Computed values

1. BeZn₅SSe₅ (No. 6): B1WC calculated smallest direct gap 2.597 eV
2. BaCaBeSb₂ (No. 36), under 2 GPa: HSE06 calculated smallest direct gap 0.722 eV
3. Ag2In2TeSe3 (C2): evGW0@r²SCAN calculated smallest direct gap 0.747 eV
4. Sn3S2Se4 (P-3m1): r²SCAN+D3(BJ) calculated smallest direct gap 1.356 eV
5. CaAl2S4 (I422): HSE06 calculated smallest direct gap 4.788 eV; vs expt.: CaAl2S4 (Fddd): band gap 4.83 eV (single crystal, 13 K, optical absorption)
6. CaMg₂Te₃ (No. 71): MS-B86bl calculated smallest direct gap 2.084 eV
7. CaPb₂SnTe₄ (No. 10), +2.4% uniaxial deformation along [001]: DD-r²SCANH calculated smallest direct gap 0.909 eV
8. ordered K₁.₅Rb₀.₅S (No. 115), under 0.5 GPa: HSE06 calculated smallest direct gap 3.238 eV